Simulation summary

| Crystal | Space group | Case | lab value | Method | Remark | Result |
|---|---|---|---|---|---|---|
| Hf3Pt | No. 194 | at 5 GPa | - | LDA (VWN) | - | DOS within ~0.2 eV of EF 0.992 states/eV per atom |
| Ta2V2GeSi7 | No. 44 | - | - | PET-OMat-S (machine-learned potential) | - | volume per atom 14.2 Å3/atom |
| Al3PAs2 | P3m1 | +4.5% shear strain between [11-20] and [0001] | - | GW (G₀W₀@PBE) | - | theoretical smallest valence-to-conduction band gap at the same k-point 2.546 eV |
| Pb3Hg3S2Se4 | No. 99 | - | - | PET-OMat-S (machine-learned potential) | - | formation energy per atom -0.26 eV atom⁻¹ |
| Be2C | No. 225 | -1.5% uniaxial strain along [111] | - | GGA-PBEsol | - | average electron effective mass 0.30 mₑ |
| CaPd2Ge2 | No. 139 | - | - | GGA-PBE | - | DOS within ~0.2 eV of EF 0.544 states/eV per atom; free-carrier plasma energy averaged over all directions 5.293 eV; ωp (basal plane) 5.103 eV; intraband plasma frequency ωp (E ∥ c) 5.654 eV; direction-averaged ρλ 11.24 10⁻¹⁶ Ω m²; resistivity–mean free path product in the basal plane 11.07 10⁻¹⁶ Ω m² |
| GaInO3 | No. 155 | +1.5% uniaxial strain along [0001], other dimensions held | unstrained GaInO3 (β-Ga2O3 type, C2/m): band gap 3.3 eV (approximate) | AM05 | - | theoretical band gap 1.49 eV |
| KLiCu2Te2 | No. 164 | - | - | PET-OMAD-S (machine-learned potential) | - | formation energy per atom -0.54 eV atom⁻¹ |
| NbReS4 | - | 2D sheet | - | GGA-PBEsol | - | electron affinity 4.39 eV |
| YTaO4 | Cmmm | - | YTaO4 (phase not stated): optical gap 5.0 eV (luminescence excitation spectrum) | optB88-vdW | - | theoretical band gap 2.54 eV |
| marcasite-type RuP2 | No. 58 | +1% uniaxial strain along [100] | - | r²SCAN | - | theoretical smallest valence-to-conduction band gap at the same k-point 1.103 eV |
| ZrMoSi2 | Pmm2 | - | - | SevenNet-l3i5 (machine-learned potential) | doubtful: it relaxed to a cell whose proportions differ from the given one's by over 8% | K0 134 GPa |
| Cu2HgBr4 | I-42m | - | - | DFT-LDA | - | min. optical phonon freq. at Γ (imag. as negative) 36.98 cm-1 |
| RbI | No. 194 | at 1 GPa | RbI (Fm-3m) at ambient pressure: optical gap 5.7 eV (lowest absorption peak) | PBE0 | - | theoretical band gap 5.49 eV |
| Co2HfV2 | No. 139 | - | - | MACE-MPA-0 (machine-learned potential) | - | K0 142 GPa |
| GeSn3O4 | Cm | - | - | r2SCAN+rVV10 | - | theoretical band gap 1.68 eV |
| NiCu3 | R-3m | - | - | EAM (force field) | - | volume per atom 11.6 Å3/atom |
| FeIrNi2 | No. 25 | - | - | MACE-MPA-0 (machine-learned potential) | - | formation energy per atom -0.06 eV atom⁻¹ |
| AgAlMo2O8 | No. 3 | -1.5% biaxial strain in the (001) plane | - | GGA-PBE | - | longest Ag–neighbour distance in the first coordination sphere 2.342 angstrom; perpendicular strain ε⊥ along the (001) normal 1.224 % |
| Cr2HfCN2 | P3m1 | - | - | MACE-MPA-0 (machine-learned potential) | - | volume per atom 9.4 Å3/atom |
| InSc2AlSe6 | No. 146 | - | - | MACE-MPA-0 (machine-learned potential) | without LO-TO splitting | highest phonon wavenumber at q = 0 (without LO–TO splitting) 251 cm-1 |
| Ca2SnGeF8 | No. 99 | at 1 GPa | - | HSE | - | theoretical smallest valence-to-conduction band gap at the same k-point 4.719 eV |
| CdAl2Se2Te2 | C2 | C2 order with 67% unlike pairs | - | GGA-PBEsol | - | lattice constant a 8.311 angstrom; b 11.14 angstrom; c lattice constant 5.939 angstrom; mass per unit volume 4.812 g/cc; mean nearest-neighbour distance 2.513 angstrom |
| sigma-phase Ta2Al | - | at 7.5 GPa | - | revTPSS | - | DOS within ~0.4 eV of EF 0.606 states/eV per atom |